Simulation summary

LDA predicts that the (11-20) surface plane of Ga5P3As2 (R3m, rhombohedral) (5.9 Å thick) has a valence band maximum below the vacuum level of 5.33 eV. PBE predicts that Zn2SnGeO6 (R3, rhombohedral) has an average electron effective mass of 0.19 m₀. PBE+D3(BJ) gives the neutral V_Mo defect (site 3 of 3) in WMo3S4Se4 (P3m1, trigonal) (simulation box of 36 atoms) (remark: doubtful) a net magnetic moment of the simulation cell (spin only) of 0.201 μB and a maximum atom-resolved spin moment of 0.068 μB. LDA gives the (10-10) surface plane of zirconium nitride (ZrN) (P63/mmc, hexagonal) (8.2 Å thick) an E_surf of 2.60 J/m^2. PBE+D3(BJ) gives a neutral Mg vacancy in MgZnO2 (R-3m) (under +2.4% of biaxial strain in the (0001) plane ({111} on the underlying cubic axes), 28-atom cell) a net magnetic moment of the simulation cell (spin only) of 2 μB and a maximum atom-resolved spin moment of 0.202 μB. LDA gives the (010) surface plane of VW (Cmmm, orthorhombic) (4.4 Å thick) (remark: doubtful: it includes the strain energy of another functional's geometry) an E_surf of 3.30 J/m^2. PBE gives the (11-20) surface plane of MgInAlO4 (R3m, rhombohedral) (8.2 Å thick) an electron affinity (EA) of 3.69 eV. RPBE predicts that the (110) surface of rock-salt ScN (Fm-3m) (9.5 Å film) (remark: doubtful: it includes the strain energy of another functional's geometry) has an E_surf of 2.57 J/m^2. PBEsol predicts that a (110) film of Hf2Au (about 9 Å thick) has an average DOS within approximately ±0.2 eV of the Fermi level of 1.323 states/eV per atom. PBEsol gives the S_Br defect in Ag2BrI (R3m, rhombohedral) (sublattice concentration 1/7) a lattice parameter along the a axis of 4.422 angstrom, a length of lattice vector c of 21.63 angstrom, a ⟨d⟩ from the doped site to its 4 NNs of 2.387 angstrom and a lattice volume change on a per-atom basis of -2.210 %. PBE predicts that a (100)-oriented film of manganese phosphide (MnP) (around 8 angstroms thick, outermost phosphorus swapped out for boron) has a magnetization M of 0.90 μB per atom. LDA predicts that MnS (Fm-3m) has a magnetization M of 1.69 μB per atom. LDA predicts that Nb3CN2 (R32) has an average DOS within approximately ±0.4 eV of the Fermi level of 0.394 states/eV per atom. In the lab, MoTe2 (1T' (monoclinic), P21/m) shows a work function of 4.5 eV (film, UPS). LDA predicts that a sheet of MoTe2 (P21/m) (1 layer) has an E_vac − EF of 4.66 eV. PBE+D3(BJ) predicts that a sheet of SnPtS2Se2 (P2/m) (1 layer) has an energy of cleavage of 0.43 J/m^2. PBEsol predicts that the (11-20) surface plane of HfMoN2 (P-6m2, hexagonal) (4.5 Å thick) has an E_vac − EF of 3.76 eV.